First-principles data

When trigonal In3P2As(11-20) surface [P3m1] (thickness t = 6.3 Å) is calculated with DFT-PBE, the ionization potential is 5.13 eV.
We ran SevenNet-l3i5+D3(BJ) (machine-learned potential) on monoclinic SnGeSi2O8 [C2] (remark: doubtful: the cell and its end members may not have kept one structure) and found that its energy of mixing from GeSiO4 and SnSiO4 in the F222 structure is -1.479 meV/atom.
We ran PBE+D3(BJ) on rhombohedral Sb2Se2Te [R3m] and found that its volume is 27.8 Å³/atom. Experiment gives it a volume of 28.79 Å³/atom (diffraction).
When trigonal ZnSiN2 [P3m1] is calculated with DFT-PBE, the elastic constant C13 is 78.98 GPa, the elastic constant C33 is 369.4 GPa and the elastic constant C44 is 72.36 GPa.
When cubic InGa3Sb4 [P-43m] is calculated with DFT-r2SCAN, the highest zone-centre vibration of the computed cell is 209.3 cm⁻¹ and the energy of mixing from InSb and GaSb in the F-43m structure is 16.18 meV/atom.
We ran PET-OMat-S (machine-learned potential) on monoclinic Sn3SiGe [Pm] and found that its formation energy is 0.09 eV/atom.
When a V_Al^× center (site 2 of 2) in rhombohedral Ga3Al2As5 [R3m] (40-atom simulation cell) is calculated with DFT-PBE, the mean outward shift of the defect site's first shell of neighbours is -0.160 Å and the largest shift of a host atom is 0.271 Å.
When a V_Ga^× center (site 4 of 5) in monoclinic Ga5AlN6 [Cm] (24-atom simulation cell) is calculated with DFT-PBE (remark: doubtful), the net spin moment of the cell is 2.999 μB.
When a N_i^× center in tetragonal MnS [I-4m2] (Mn-rich limit, 32-atom supercell) is calculated with r2SCAN+rVV10 (remark: doubtful: it includes the strain energy of another functional's geometry), the formation energy is 1.78 eV.
When rhombohedral SnGe3Si4C8 [R3m] is calculated with PET-OMat-S (machine-learned potential), the formation energy is 0.17 eV/atom.
We ran DFT-r2SCAN on tetragonal Sr2ZrSnO6 [I4/m] and found that its volume is 13.6 Å³/atom.
When a (111) film of ScPt3 (~9 Å thick, outermost Sc replaced by La) is calculated with r2SCAN+rVV10, the density of states within about 0.2 eV of the Fermi level is 0.850 states/eV per atom.
We ran PBE+U on TiGaO3 [R3c] and found that its magnetic moment is 0.20 μB/atom.
When orthorhombic AlGaH6 [Imma] is calculated with DFT-PBE, the lattice constant a is 6.494 Å, the lattice constant b is 6.578 Å and the lattice constant c is 9.265 Å.
We ran DFT (LDA) on a sheet of tetragonal PbFBr [P4/nmm] (2 layers thick) and found that its ionization potential is 7.26 eV.
When a V_S^× center (next to 2 Mg and 4 Pb) in triclinic Mg2Pb2SSe3 [P1] (32-atom simulation cell) is calculated with DFT-r2SCAN, the mean outward shift of the defect site's first shell of neighbours is -0.076 Å and the largest shift of a host atom is 0.348 Å.
When orthorhombic Zr3WRu2Si3(010) surface [Amm2] (thickness t = 17.8 Å) is calculated with PET-OMat-S (machine-learned potential), the surface energy is 2.26 J/m2.
We ran DFT-HSE06 on cinnabar HgTe (biaxially strained by +2.25% in the (0001) plane) and found that its calculated widest gap near the Fermi level is 0.907 eV and its calculated gap between filled and empty levels is 0.907 eV. Measurements on unstrained HgTe (zincblende, F-43m) find a band gap of 0.0 eV (298 K, zero-gap, direct).
We ran HSE06@PBE on orthorhombic BaF2 and found that its calculated band gap is 9.35 eV. Measurements on BaF2 (Fm-3m) find a band gap of 10.59 eV.
When Hf3Se5S [P31m] is calculated with revPBE (remark: doubtful: it includes the strain energy of another functional's geometry), the formation energy is -1.30 eV/atom.
We ran SCAN on monoclinic Sn2Si2SO7 [Cm] and found that its hole mass (harmonic mean over directions) is 1.097 m_e.
We ran EAM (force field) on TiMoAl4 [P2/m] (remark: doubtful: it relaxed to a cell whose proportions differ from the given one's by over 8%) and found that its volume is 17.2 Å³/atom.
We ran DFT-HSE06 on a sheet of orthorhombic GeS [Pnma] (3 layers) and found that its ionization potential is 5.30 eV. Experiment gives GeS (orthorhombic layered, Pnma) an ionisation energy of 5.74 eV (XPS).
When orthorhombic SrCa3Si8 [C222] is calculated with PET-OMAD-S (machine-learned potential), the bulk modulus is 60 GPa.